First-principles data

| crystal | symmetry | system | functional | remark | result | experimental value |
|---|---|---|---|---|---|---|
| cubic MgIn3 | Pm-3m, no. 221 | - | GGA-PBEsol | - | density 6.420 g/cm³; mean distance to the nearest neighbour 3.231 Å; lattice constant a 4.569 Å; mean distance from the Mg site to its 12 nearest neighbours 3.231 Å | a = 4.6 Å (L1_2 (AuCu3 type)) |
| orthorhombic ordered InTe0.5S0.5 | Fmmm, no. 69 | +1.6% strain along the [001] axis, no transverse cell relaxation | r²SCAN | - | energy relative to the unstrained cell 0.887 meV/atom; uniaxial stress, positive in tension 0.585 GPa | - |
| Na3NbO8 | I-42m | - | r²SCAN | - | formation energy -1.5 eV/atom | - |
| tetragonal LiLaRu2O6 | P4/mmm, no. 123 | at a pressure of 10 GPa | GGA-PBE | - | change in volume -4.872 % | - |
| SnGe | P63mc | - | GGA-PBEsol | - | volume 29 Å³/atom | - |
| rhombohedral ordered Sc0.5In0.5N | R-3m, no. 166 | +3% strain along the [0001] axis, no transverse cell relaxation | GGA-PBEsol | - | hole mass (harmonic mean over directions) 0.423 m_e; energy relative to the unstrained cell 11.74 meV/atom; uniaxial stress, positive in tension 10.29 GPa | - |
| monoclinic ordered Mg0.75Zn0.25O | C2/m, no. 12 | - | GGA-PBEsol | - | theoretical band gap 3.2 eV | - |
| anatase-type ZrO2 | I41/amd | - | HSE | - | theoretical band gap 5.5 eV | ZrO2 (phase not stated): band gap 5.8 eV (indirect) |
| tetragonal CsMnP | P4/nmm, no. 129 | spin-restricted | GGA-PBEsol | - | volume 30 Å³/atom | CsMnP (P4/nmm): volume 26.67 Å³/atom (diffraction) |
| Nb2CS MAX phase | - | - | LDA | doubtful: it includes the strain energy of another functional's geometry | formation energy -1.1 eV/atom | - |
| tetragonal BiCoS3 | P4mm, no. 99 | +2% uniaxial strain parallel to [001] | LDA | - | theoretical band gap 0.0 eV | - |
| monoclinic ordered Hf0.25Zr0.75O2 | Pm, no. 6 | (001)-plane biaxial strain: -2.4% | LDA | - | theoretical smallest direct gap 4.306 eV | - |